We ran GGA-PBEsol on MoAu₂ intermetallic [#71] and found that its bulk modulus B_0 is 219 GPa.

We ran GGA-PBEsol on Sc₆ZrTi intermetallic [#25] and found that its total magnetic moment per atom is 0.16 μ_B/atom.

When WMo2O8 [P-3m1] (+3% biaxial strain in the (001) plane) is calculated with rev-vdW-DF2, the DOS within ~0.4 eV of E_F is 0.324 states/eV per atom, the total energy per atom referenced to zero strain is 12.34 meV per atom and the average in-plane stress (σ_xx + σ_yy)/2 (tensile > 0) is 4.144 GPa.

We ran HSE on YIn₃Ge₄O₁₄ [#166] and found that its calculated bandgap is 3.55 eV.

We ran r²SCAN+rVV10 on VAg6In [P4/mmm] (remark: not the ground state) and found that its calculated bandgap is 0.00 eV.

When TiFe2In [P4/mmm] (spins up-up-down-down) is calculated with r²SCAN (remark: doubtful), the energy referenced to the calculation started from parallel spins is 76.57 meV per Fe atom.

When ZnMoO3 [R3c] is calculated with HSE, the calculated bandgap is 0.00 eV.

We ran AM05 on MgPd₂Ag intermetallic [#123] and found that its formation energy from the elements is -0.42 eV atom⁻¹.

When VAu₆Li intermetallic [#123] is calculated with MACE-MPA-0 (machine-learned potential), the V/N is 17.3 Å³/atom.

When elemental chlorine [#64] (+2.25% strain along [100], no Poisson relaxation) is calculated with HSE06+D3, the mean NN distance is 1.971 Å, the smallest first-neighbour distance of chlorine is 1.971 Å and the distance from chlorine to the furthest atom in its first coordination sphere is 1.971 Å.

When Cd₂Be₄Se₃Te₃ [#156] is calculated with r²SCAN, the lowest zone-center optical phonon frequency (negative if imaginary) is 25.93 cm⁻¹.

When WRuCoAl intermetallic [#47] is calculated with HSEsol, the total magnetic moment per atom is 0.45 μ_B/atom.

When PtAuPb₂ intermetallic [#51] is calculated with DFT-LDA (remark: doubtful: it includes the strain energy of another functional's geometry), the energy relative to the P3̄m1 phase is 45.91 meV per atom.

We ran BEEF-vdW on yttrium orthotantalate [#36] (remark: doubtful: it includes the strain energy of another functional's geometry) and found that its formation energy from the elements is -3.25 eV atom⁻¹. Experiment gives YTaO4 (M' monoclinic, P2/c) a formation enthalpy of -2067 kJ/mol (powder, 298 K, oxide melt solution calorimetry with literature oxide enthalpies).

When NpOs2Si2 [I4/mmm] is calculated with GGA-PBEsol, the DOS within ~0.2 eV of E_F is 2.094 states/eV per atom, the spin polarisation in the vicinity of the Fermi level is 72.66 %, the G_H is 65.72 GPa, the polycrystalline Young's modulus (Hill) is 177.2 GPa, the elastic modulus C11 is 242.1 GPa and the elastic modulus C12 is 185.9 GPa.

When the nickel lead hydride NiPbH₆ [#166] is calculated with B1WC, the calculated bandgap is 3.11 eV.

We ran TASK on β-tungstic oxide [#60] and found that its electron effective mass m* is 0.43 m_e. In the lab, WO3 (P21/c) shows an electron mass of 0.9 m_e (298 K, approximate value).

When the silver copper indium telluride AgCuInTe₃ [#8] is calculated with r²SCAN, the DOS within ~0.2 eV of E_F is 0.474 states/eV per atom.

We ran SevenNet-l3i5 (machine-learned potential) on Au2AlBSe4 [I-4] (remark: without LO-TO splitting) and found that its highest-frequency Γ mode without LO–TO splitting is 476 cm⁻¹.

When Ga2Al4P3Sb3 [P-4m2] (-3.6% biaxial strain in the (001) plane) is calculated with TASK (remark: doubtful), the hole effective mass (harmonic mean over directions) is 0.244 m_e.

We ran SevenNet-0 (machine-learned potential) on Ca₅Au₄Mg intermetallic [#123] (uniaxial strain ∥ [001]: -1.2%) and found that its V/N is 25.6 Å³/atom.

When the indium aluminum arsenide InAlAs₂ [#156] (-3% (112̄0) biaxial strain) is calculated with GGA-PBEsol, the lowest zone-center optical phonon frequency (negative if imaginary) is 44.15 cm⁻¹.

We ran rev-vdW-DF2 on the uranium chromium silicide U₂Cr₃Si [#194] and found that its DOS within ~0.4 eV of E_F is 1.532 states/eV per atom.

When Nb2W2S7Te [P3m1] is calculated with OFR2, the DOS within ~0.4 eV of E_F is 0.441 states/eV per atom.